[HSE06] NiTiO3 in No. 155, ε_biax = -4.5% in the (0001) plane (remark: not the ground state): largest local spin magnetic moment μ_spin = 1.671 μB; vs experiment: unstrained NiTiO3 (R-3): ordered moment = 2.25 μB (for Ni)
[LDA] GaAlO3 in No. 36 (remark: doubtful: it includes the strain energy of another functional's geometry): formation energy per atom = -2.62 eV per atom
[rVV10] C7H7NO3S in No. 2, pressurized to 4 GPa: computed E_g = 1.32 eV
[LDA] Ti2MnIr2PdAl2 in No. 115: near-Fermi-level density of states (DOS, window half-width ≈ 0.2 eV) = 0.332 states/eV per atom
[r²SCANh] CdMg4SeTe4 in Imm2: computed minimum direct band gap = 2.858 eV
[BEEF-vdW] TaTiP in No. 62: near-Fermi-level density of states (DOS, window half-width ≈ 0.4 eV) = 0.427 states/eV per atom
[PET-OMat-S (machine-learned potential)] MnFe2Ni2Ir7 in No. 35: bulk modulus B_0 = 192 GPa
[WC] Ge2MgSSe2 in No. 164: computed minimum direct band gap = 0.381 eV